Simulation summary

nickel monosilicide in Pmmn by optB88-vdW -> average volume per atom 12.0 Å³/atom; vs measured: NiSi (Pnma): volume = 12.10 Å³/atom (diffraction)
zinc-blende indium phosphide in F$\bar{4}$3m, +1% (001) biaxial strain by DFT (PBE) -> E(ε) − E(0) 1.361 meV per atom, average in-plane stress (σ$_{xx}$ + σ$_{yy}$)/2 (tensile > 0) 0.817 GPa
Ga$_3$AsP$_2$O$_{12}$ in C2 by r2SCAN meta-GGA -> frequency of the lowest Γ-point optical mode (negative values denote imaginary frequencies) 50.09 cm⁻¹, relative permittivity ε$_r$ (electronic contribution, averaged over directions) 2.703, orientationally averaged refractive index in the long-wavelength limit 1.644
Tl$_3$BiSbCl$_9$ in P3m1 by DFT (PBE) -> average volume per atom 34.9 Å³/atom
HfTa2NbN4 in P2/m by DFT (PBEsol) -> heat of formation -1.31 eV/atom
Rb2Ca2AsSb in P4mm, +1% biaxial strain in the (001) plane by PBEsol+D3(BJ) -> theoretical bandgap energy 1.66 eV
Si$_8$C$_7$Ge in Pm, uniaxially strained by -1.2% along [001] by r2SCAN meta-GGA -> lattice parameter along the a axis 5.551 Å, b-axis length 3.141 Å, lattice parameter c 10.51 Å, crystal density 3.508 g/cm3, average nearest-neighbour interatomic distance 1.900 Å, minimum first-shell distance around Ge 2.175 Å
Pb$_2$TiVSe$_6$ in Pmm2 by DFT (PBE) -> total density of states (TDOS) at E$_F$ 0.176 states/eV per atom, degree of spin polarisation around E$_F$ 64.01 %, largest on-site spin moment 1.127 μ_B